Calculated properties

MoHfN₂ (space group Imm2), -1.5% uniaxial strain along [100]; DFT-PBE; a-axis lattice constant: 2.952 Å; length of lattice vector b: 11.61 Å; unit-cell parameter c: 5.107 Å; D_calc: 11.48 g/cm^3; mean nearest-neighbor separation: 2.206 Å; minimum first-shell distance around N: 2.190 Å
tetragonal ZrO₂, +1% biaxial strain in the (001) plane; DFT-PBE; a-axis lattice constant: 3.659 Å; unit-cell parameter c: 5.260 Å; D_calc: 5.811 g/cm^3; mean nearest-neighbor separation: 2.089 Å; minimum first-shell distance around Zr: 2.089 Å; longest Zr–neighbour distance in the first coordination sphere: 2.089 Å; vs observed: unstrained ZrO2 (tetragonal, P42/nmc): a = 5.11 Å (face-centred fluorite-type cell), density = 6.1 g/cm³
Au2In (space group Amm2), -1.5% biaxial strain in the (001) plane; DFT-PBE; a-axis lattice constant: 4.330 Å; length of lattice vector b: 3.296 Å; unit-cell parameter c: 16.91 Å; D_calc: 14.00 g/cm^3; mean nearest-neighbor separation: 2.856 Å; minimum first-shell distance around Au: 2.821 Å
Ta2NbW2C5 (space group R-3m), at 5 GPa; DFT-PBEsol; a-axis lattice constant: 3.098 Å; unit-cell parameter c: 37.99 Å; D_calc: 13.93 g/cm^3; mean nearest-neighbor separation: 2.179 Å; minimum first-shell distance around Nb: 2.216 Å; longest Nb–neighbour distance in the first coordination sphere: 2.216 Å
AgLiCl₂ (space group R3̄m), -2% uniaxial strain along [0001]; DFT-r2SCAN; a-axis lattice constant: 3.781 Å; unit-cell parameter c: 18.56 Å; D_calc: 4.027 g/cm^3; mean nearest-neighbor separation: 2.637 Å; minimum first-shell distance around Ag: 2.759 Å; longest Ag–neighbour distance in the first coordination sphere: 2.759 Å
HgCd₄S₅ (space group P3m1), P3m1 order with 20% unlike pairs; DFT-PBEsol; a-axis lattice constant: 4.138 Å; unit-cell parameter c: 33.66 Å; D_calc: 5.393 g/cm^3; mean nearest-neighbor separation: 2.529 Å; vs observed: HgCd4S5 (phase not stated): density = 5.492 g/cm³ (orthorhombic, X-ray density from lattice parameters)
WPBr (space group P6̄m2); PBE+D3(BJ); a-axis lattice constant: 3.169 Å; unit-cell parameter c: 12.27 Å; D_calc: 9.172 g/cm^3; mean nearest-neighbor separation: 2.546 Å
Nd2Cr2RuGe5 (space group Ibam); DFT-PBE; a-axis lattice constant: 9.961 Å; length of lattice vector b: 12.58 Å; unit-cell parameter c: 5.929 Å
CuAgCo₂ (space group P2/m), +0.75% biaxial strain in the (001) plane; DFT-PBEsol; a-axis lattice constant: 4.420 Å; length of lattice vector b: 2.610 Å; unit-cell parameter c: 4.538 Å; D_calc: 9.660 g/cm^3; mean nearest-neighbor separation: 2.567 Å; minimum first-shell distance around Cu: 2.567 Å
W₃Ge₂Si₄ (space group Cm), +2.25% biaxial strain in the (100) plane; DFT-r2SCAN; a-axis lattice constant: 12.07 Å; length of lattice vector b: 4.702 Å; unit-cell parameter c: 4.684 Å; D_calc: 10.29 g/cm^3; mean nearest-neighbor separation: 2.612 Å; minimum first-shell distance around W: 2.560 Å
CoMoS2Se2, sheet, +1.5% uniaxial strain in its plane, at right angles to a shortest lattice vector; DFT-PBE; a-axis lattice constant: 3.124 Å; length of lattice vector b: 5.919 Å; mean nearest-neighbor separation: 2.352 Å; vertical distance between the top and bottom atoms: 3.179 Å; minimum first-shell distance around Co: 2.265 Å; longest Co–neighbour distance in the first coordination sphere: 2.471 Å
ZrReS2Te2 (space group P-6m2), at 1 GPa; r2SCAN+D3(BJ); a-axis lattice constant: 3.384 Å; unit-cell parameter c: 13.47 Å; D_calc: 7.415 g/cm^3; mean nearest-neighbor separation: 2.663 Å; minimum first-shell distance around S: 2.409 Å; longest S–neighbour distance in the first coordination sphere: 2.409 Å
YGa6InN8 (space group C2/m), at 12 GPa; DFT-PBE; a-axis lattice constant: 9.554 Å; length of lattice vector b: 4.459 Å; unit-cell parameter c: 8.776 Å; D_calc: 7.341 g/cm^3; mean nearest-neighbor separation: 2.069 Å; mean distance between the gallium site and the 6 closest atoms: 2.168 Å
Ta2S5 (space group I4/mmm); DFT-PBE; a-axis lattice constant: 6.502 Å; unit-cell parameter c: 11.38 Å; D_calc: 3.603 g/cm^3; mean nearest-neighbor separation: 2.332 Å
Li2MnFeO4 (space group P2), -0.5% biaxial strain in the (001) plane; DFT-PBE; a-axis lattice constant: 2.870 Å; length of lattice vector b: 5.885 Å; D_calc: 4.296 g/cm^3; mean nearest-neighbor separation: 1.992 Å; minimum first-shell distance around O: 1.915 Å; relative change in the (001) interplanar spacing: 0.602 %
Cu₅Zr (space group F4̄3m); DFT-PBEsol; a-axis lattice constant: 6.796 Å; D_calc: 8.655 g/cm^3; mean nearest-neighbor separation: 2.531 Å; vs observed: a = 6.87 Å
WTaSSe₃ (space group P3m1), -1% uniaxial strain along [11-20]; PBE+D3(BJ); a-axis lattice constant: 3.320 Å; unit-cell parameter c: 12.53 Å; D_calc: 8.856 g/cm^3; mean nearest-neighbor separation: 2.515 Å; minimum first-shell distance around W: 2.536 Å; longest W–neighbour distance in the first coordination sphere: 2.544 Å
MoWO₆ (space group P2₁/m), +1% biaxial strain in the (001) plane; rVV10; a-axis lattice constant: 3.913 Å; length of lattice vector b: 3.782 Å; unit-cell parameter c: 13.99 Å; D_calc: 6.025 g/cm^3; mean nearest-neighbor separation: 1.793 Å; minimum first-shell distance around Mo: 1.692 Å
TaSbO5 (space group I4mm), at 9 GPa; DFT-PBEsol; a-axis lattice constant: 5.268 Å; unit-cell parameter c: 8.727 Å; D_calc: 5.247 g/cm^3; mean nearest-neighbor separation: 1.866 Å; minimum first-shell distance around O: 1.809 Å; longest O–neighbour distance in the first coordination sphere: 1.897 Å
NiIrCo₂As₂ (space group P6̄2m); DFT-PBE; a-axis lattice constant: 6.424 Å; unit-cell parameter c: 6.631 Å; D_calc: 10.90 g/cm^3; mean nearest-neighbor separation: 2.382 Å; minimum first-shell distance around Co: 2.441 Å; longest Co–neighbour distance in the first coordination sphere: 2.925 Å
Te (space group Pm-3m); DFT-PBE; a-axis lattice constant: 3.192 Å; D_calc: 6.517 g/cm^3; mean nearest-neighbor separation: 3.192 Å; vs observed: Te (A8, P3121): density = 6.23 g/cm³ (X-ray)
PrFeB4 (space group Pbam); DFT-PBE; a-axis lattice constant: 6.034 Å; length of lattice vector b: 11.69 Å; unit-cell parameter c: 3.528 Å
Al₂Ag₃Ni₃ (space group R3m), at 20 GPa; DFT-PBEsol; a-axis lattice constant: 4.097 Å; unit-cell parameter c: 20.25 Å; D_calc: 9.367 g/cm^3; mean nearest-neighbor separation: 2.443 Å
In₆Ni₉GdTb₂ (space group P6̄2m); PBE+U; a-axis lattice constant: 9.214 Å; unit-cell parameter c: 4.303 Å